First-principles data

compound, space group, system, observed, functional, remark, atomic volume [Å³ per atom]
Ca1 Sr1 Te4, "P4/nbm, #125", -, -, r2SCAN, -, 33.4
cubic LaCuO3, -, -, LaCuO3 (P4/mmm): volume 11.59 Å³/atom (diffraction), vdW-DF3-opt2, -, 11.4
Cd1 La1 P1 Te1, "R-3m, #166", -, -, r2SCAN, -, 31.1
Be1 Mg3 S2 Se2, "R3m, #160", -2.25% biaxial strain in the (10-10) plane, -, PBEsol, -, 21.7
Co6 Ni1 Si2 Ta2, "P3m1, #156", -, -, PBEsol, -, 11.9
Sb2 U1, "P4/nmm, #129", -, volume 26.59 Å³/atom (diffraction), PBEsol, not the ground state, 25.7
Ir1 Sb1, "Fm-3m, #225", -, -, PET-MAD-S 1.6 (machine-learned potential), -, 20.1
Fe4 Re1 Y1, "F-43m, #216", -, -, PBEsol, -, 13.4
In1 Pd6 Te1, "P4/mmm, #123", -, -, HSE06, -, 16.2
As2 Ga3 Sb1, "P-3m1, #164", -, -, OFR2, -, 20.1
Ge4 Hf3 Sb4 Sc1, "Pmm2, #25", -, -, PBEsol, -, 20.3
Al1 Ba1 Cu1 S3, "Cmcm, #63", -, -, WC, -, 19.7
O5 Sc2 Ti1, "Cmcm, #63", +2.4% biaxial strain in the (001) plane, -, MACE-MPA-0 (machine-learned potential), -, 13.3
2H-CuGaO2, P63/mmc, -, CuGaO2 (R-3m): volume 11.32 Å³/atom (diffraction), MACE-MPA-0 (machine-learned potential), -, 11.5
AlB2-type WB2, -, -, volume 8.03 Å³/atom (diffraction), PBEsol, -, 8.7
Mo3 Ta4, "I4/mmm, #139", +1% uniaxial strain along [100], -, PET-MAD-S 1.6 (machine-learned potential), -, 17.1